compound, space group, experiment, functional, result
ZrMoN₂, P6̄m2, -, r²SCAN, crystal density 8.159 g/cm3; mean distance to the closest neighbouring atom 2.190 Å; a-axis length 2.981 Å; unit-cell edge length c 5.691 Å; average Mo-site bond length (6 nearest neighbors) 2.144 Å
Pb4O2TeSe, Amm2, -, r²SCAN, crystal density 8.394 g/cm3; mean distance to the closest neighbouring atom 2.589 Å; a-axis length 6.968 Å; lattice constant b 4.057 Å; unit-cell edge length c 14.94 Å; average Pb-site bond length (2 nearest neighbors) 2.402 Å
MgB₂SiN₄, I4̄2m, -, r²SCAN, crystal density 3.347 g/cm3; mean distance to the closest neighbouring atom 1.700 Å; a-axis length 4.004 Å; unit-cell edge length c 8.049 Å; average B-site bond length (4 nearest neighbors) 1.656 Å
RuLi₂O₃, C2/m, "a = 5.021, b = 8.755 Å (single crystal, 100 K, single-crystal diffraction, on the paper's own axes)", r²SCAN, "crystal density 5.321 g/cm3; mean distance to the closest neighbouring atom 1.972 Å; a-axis length 4.742 Å; lattice constant b 8.779 Å; unit-cell edge length c 5.115 Å; ∠(a, c) of the conventional cell 107.2 °"
Mn₃Al₇, P3m1, -, r²SCAN, crystal density 3.854 g/cm3; mean distance to the closest neighbouring atom 2.705 Å; a-axis length 2.825 Å; unit-cell edge length c 22.05 Å; average Al-site bond length (12 nearest neighbors) 2.798 Å
MoSi, P2₁3, -, r²SCAN, crystal density 7.170 g/cm3; mean distance to the closest neighbouring atom 2.430 Å; a-axis length 4.862 Å; average Mo-site bond length (13 nearest neighbors) 2.782 Å
PbSiO3, Pmmn, PbSiO3 (phase not stated): density 6.49 g/cm³ (298 K), r2SCAN+rVV10, crystal density 6.822 g/cm3; mean distance to the closest neighbouring atom 1.723 Å; a-axis length 4.863 Å; lattice constant b 5.540 Å; unit-cell edge length c 5.119 Å; average Si-site bond length (3 nearest neighbors) 1.580 Å
Y₂SiCrO₈, I4̄, -, HSE, crystal density 4.732 g/cm3; mean distance to the closest neighbouring atom 1.762 Å; a-axis length 4.936 Å; unit-cell edge length c 11.12 Å; average Cr-site bond length (4 nearest neighbors) 1.634 Å